Calculations on WMoO6 (P21/m) (+1.5% uniaxial strain along [001]) with DFT (PBE) yield an average volume per atom of 15 Å³/atom.

Calculations on Pb2TiSnO6 (Pmm2, No. 25) (+3.6% shear strain between [010] and [001]) with DFT (PBEsol) yield a strain energy per atom of 2.124 meV per atom and a shear stress σ_s of 1.870 GPa.

With HSE06 hybrid DFT, we obtain for TiSi3O8 (Cmmm, No. 65) a calculated energy band gap of 3.6 eV.

Calculations on In3PAsSb (Cm) with PET-MAD-S 1.6+D3(BJ) (machine-learned potential) yield a VRH shear modulus G of 24.31 GPa and a VRH Young's modulus of 63.64 GPa.

Experiment gives LaMn2Si2 (I4/mmm) an ordered moment of 2.74 μB (for Mn, 4.2 K, neutron powder diffraction). With r2SCAN meta-GGA, we obtain for LaMn2Si2 (I4/mmm, No. 139) a D(E) averaged from about 0.2 eV below to about 0.2 eV above E_F of 0.610 states/eV per atom, a near-E_F spin polarization of -41.61 % and a highest spin moment of any atom of 2.349 μB.

With MACE-MPA-0+D3(BJ) (machine-learned potential), we obtain for BaMgTi2O6 (Pmm2, No. 25) an average volume per atom of 13 Å³/atom.

Calculations on WMo3Se4Te4 (P3m1) with HSE06 hybrid DFT yield a calculated energy band gap of 0.8 eV.

Calculations on Zr2TiPdSi4 (Pm, No. 6) with DFT (PBEsol) yield a D(E) averaged from about 0.2 eV below to about 0.2 eV above E_F of 0.616 states/eV per atom.

Calculations on TaW5CN5 (P3m1, No. 156) with DFT (PBE) yield a D(E) averaged from about 0.4 eV below to about 0.4 eV above E_F of 0.401 states/eV per atom.

With DFT (PBEsol), we obtain for Ca2HfRuO6 (I4/m, No. 87) (on the lattice of Sr2HfRuO6) a D(E) averaged from about 0.2 eV below to about 0.2 eV above E_F of 0.298 states/eV per atom, a near-E_F spin polarization of -98.16 % and a highest spin moment of any atom of 1.398 μB.

Calculations on Mg2TiSiO6 (R-3) (R-3 order with 100% unlike pairs) with r2SCAN meta-GGA yield an average volume per atom of 9 Å³/atom.

In the lab, Ag3SbS3 (R3c) shows a = 11.02, c = 8.73 Å (pyrargyrite) and a density of 5.85 g/cm³. Calculations on pyrargyrite silver orthothioantimonite (R3c, No. 161) with DFT-LDA yield a unit cell dimension a of 10.44 Å, a c-axis length of 9.089 Å, a calculated density of 6.287 g/cc, an average nearest-neighbour interatomic distance of 2.403 Å, a shortest center-to-vertex distance in the Ag coordination polyhedron of 2.385 Å and a longest Ag–neighbour distance in the first coordination sphere of 2.637 Å.

Calculations on Sb2Sr2CaCu2O8 (I4/mmm, No. 139) with PBE+D3(BJ) (remark: without LO-TO splitting) yield a highest phonon wavenumber at q = 0 (without LO–TO splitting) of 720 cm-1.

With r2SCAN meta-GGA, we obtain for PbGeNAs (P3m1) a D(E) averaged from about 0.2 eV below to about 0.2 eV above E_F of 0.313 states/eV per atom.

In the lab, AlN (P63mc) shows a band gap of 6.0 eV (direct). With r2SCAN meta-GGA, we obtain for AlN (aluminium nitride) a calculated energy band gap of 4.9 eV.

With PET-OMAD-S (machine-learned potential), we obtain for HfTlAlP2 (P-4m2, No. 115) an average volume per atom of 24 Å³/atom.